Compound	Symmetry	Case	Functional	Remark	Result	expt.
YInS₂	R3̄m	-	optB88-vdW	-	E_form -1.7 eV per atom	-
Mg₃AuAl₃Si₂	P6̄2m	-	GGA-PBEsol	-	V/N 17 Å3/atom	-
Sc2In2AlN5	C2/m	-	r2SCAN meta-GGA	-	softest optical mode frequency at q = 0 (negative if unstable) 116.3 cm^-1; Tr(κL)/3 at 300 K 6.069 W m-1 K-1; isotopically pure lattice thermal conductivity κ_pure at 300 K, averaged over x, y and z 6.071 W m-1 K-1	-
In7PAs6	R3m	at 2 GPa	HSE06 hybrid DFT	-	calculated Eg 0.7 eV	-
Al₄PAs₂Sb	I4̄2m	-	HSE06 hybrid DFT	-	calculated direct band gap 1.819 eV	-
Cs₃NaMoWO₈	P3m1	biaxially strained by +0.5% in the (0001) plane	r²SCAN+D3(BJ)-ATM	-	calculated Eg 5.1 eV	-
CsRbLi₂Br₂Cl₂	Amm2	-	HSE06 hybrid DFT	doubtful: the cell and its end members may not have kept one structure	mixing energy relative to CsRbLi₂Br₄ and CsRbLi₂Cl₄ in the Amm2 structure 18.49 meV per atom	-
Ga₂AlPSb₂	P3m1	-	DFT-LDA	-	DOS within ~0.2 eV of EF 0.049 states/eV per atom	-
Mo2Pt3Ag3	Amm2	-	MACE-MPA-0 (machine-learned potential)	without LO-TO splitting	highest Γ-point phonon frequency 196 cm^-1	-
Co₂AlGe₂	P3̄m1	-	HSE06 hybrid DFT	without LO-TO splitting	highest Γ-point phonon frequency 358 cm^-1	-
Rb₂Te₅	C2/m	-	DD-RSH-CAM	-	calculated Eg 0.9 eV	-
HgS	P4₂/mnm	-	HSE06 hybrid DFT	-	V/N 27 Å3/atom	HgS (F-43m): volume = 25.05 Å³/atom (diffraction)